First-principles data

When CsAuTe (Pmma) is calculated with HSE06@PBE, the calculated direct band gap is 1.695 eV.
We ran DFT-r2SCAN on HfTiO4 (P21/c) (+2% uniaxial strain along [100]) and found that its calculated direct band gap is 2.554 eV.
When HfSi3O8 (R3m) is calculated with mBJ, the calculated direct band gap is 7.881 eV.
We ran PBE+U on Rb2MgZnF6 (P4/mmm) (-0.75% biaxial strain in the (001) plane) and found that its calculated direct band gap is 6.110 eV.
When beta-NaS (-3% biaxial strain in the (11-20) plane) is calculated with HSE06@PBE, the calculated direct band gap is 2.379 eV.
We ran GW (G0W0@PBE) on anatase-type SnO2 (I41/amd) (-1% uniaxial strain along [110]) and found that its calculated direct band gap is 3.491 eV. Measurements on unstrained SnO2 (P42/mnm) find a band gap of 3.6 eV (300 K, optical).
We ran DFT-HSE06 on PdPtI4 (Pc) and found that its calculated direct band gap is 1.492 eV.
We ran r²SCAN+rVV10 on AlP (P63/mmc) (at 2 GPa, started as P63/mmc) and found that its calculated direct band gap is 1.162 eV. In the lab, AlP (F-43m) at ambient pressure shows a smallest direct gap of 3.62 eV (experimental value from Madelung's handbook).
When CdZnSe2 (P-4m2) is calculated with DFT-PBEsol, the calculated direct band gap is 0.701 eV. Measurements on CdZnSe2 (alloy, F-43m) find a band gap of 2.1 eV (experimental value quoted from Adachi's 2009 compilation).
When TiSnO4 (P21) is calculated with DFT-PBE, the calculated direct band gap is 2.773 eV.
We ran PBE0@PBE on W2Mo2SSe7 (P3m1) (-1.5% biaxial strain in the (0001) plane, other dimensions held) and found that its calculated direct band gap is 2.737 eV.
When Hf3ZrS6Se2 (Pm) is calculated with PBE+D3(BJ), the calculated direct band gap is 0.661 eV.
When 4H-SiC (P63mc) is calculated with HSE06@PBE, the calculated direct band gap is 4.434 eV. As measured, SiC (3C, F-43m) has a smallest direct gap of 5.8 eV (X5v-X1c critical point transition, assigned with band calculation, reflectivity).
When MgSiN2 (R3m) (+1.5% biaxial strain in the (0001) plane) is calculated with rSCAN, the calculated direct band gap is 1.971 eV. Experiment gives MgSiN2 (Pna21) a smallest direct gap of 6.35 eV (film, optical transmittance).
We ran PBE0@PBE on Si2GeO6 (C222) (-1% uniaxial strain along [100]) and found that its calculated direct band gap is 7.367 eV.
When BC2N (Pmm2) is calculated with DFT-HSE06, the calculated direct band gap is 3.062 eV.
When ZnCdC2O6 (R-3) is calculated with GW (G0W0@PBE), the calculated direct band gap is 6.345 eV.
When trigonal LiNbO3 (+3% biaxial strain in the (0001) plane) is calculated with GW (G0W0@PBE), the calculated direct band gap is 4.911 eV. Measurements on unstrained LiNbO3 (R3c) find a smallest direct gap of 3.8 eV (single crystal, optical absorption).
When CdZn3O4 (Amm2) is calculated with DFT-r2SCAN, the calculated direct band gap is 0.735 eV. In the lab, CdZn3O4 (alloy, P63mc) shows a band gap of 2.46 eV (film, near-band-edge luminescence).
We ran DFT-PBE on ScIn2AlO6 (R3) (at 15 GPa) and found that its calculated direct band gap is 3.504 eV.
When FeAsS (P21/c) (-4.5% biaxial strain in the (100) plane, other dimensions held) is calculated with HSEsol (remark: doubtful), the calculated direct band gap is 1.739 eV. In experiments on unstrained FeAsS (P21/c), the band gap is 0.78 eV.
We ran HSE06@PBE on Cd2STe (Cm) and found that its calculated direct band gap is 1.097 eV.
When MgInGaO4 (Imma) is calculated with HSE06@PBE, the calculated direct band gap is 3.781 eV.
We ran HSE06@PBE on PbSnF4 (C2221) (-2% biaxial strain in the (010) plane) and found that its calculated direct band gap is 4.057 eV. When unstrained PbSnF4 (fluorite, Fm-3m) is measured, the band gap is 3.5 eV (quenched to room temperature).
When CdZnW2O8 (P2) is calculated with HSE06@PBE, the calculated direct band gap is 4.769 eV.
When a 2D slab of PbSe is calculated with DFT-HSE06, the calculated direct band gap is 1.697 eV.
When rutile TiO2 (P42/mnm) (-1.6% uniaxial strain along [001]) is calculated with PBE+D3(BJ)-ATM, the calculated direct band gap is 1.904 eV. Experimentally, unstrained TiO2 (rutile, P42/mnm) has a smallest direct gap of 3.2 eV.
We ran r²SCAN0 on In2Ga3As5 (R3m) and found that its calculated direct band gap is 1.448 eV. When Ga0.6In0.4As (alloy, F-43m) is measured, the band gap is 0.9 eV (polycrystal, direct, n-type, extrapolated to 0 K, optical absorption).
We ran HSE06@PBE on LiBaB3S6 (Cc) and found that its calculated direct band gap is 4.023 eV.
When CdHgS2 (P3m1) is calculated with HSE06@PBE, the calculated direct band gap is 1.143 eV.
We ran HSE03 on a 2D slab of Sn3SSe5 and found that its calculated direct band gap is 1.341 eV.
We ran PBE0 on orthorhombic CsPbBr3 (-1.2% biaxial strain in the (001) plane) and found that its calculated direct band gap is 4.542 eV.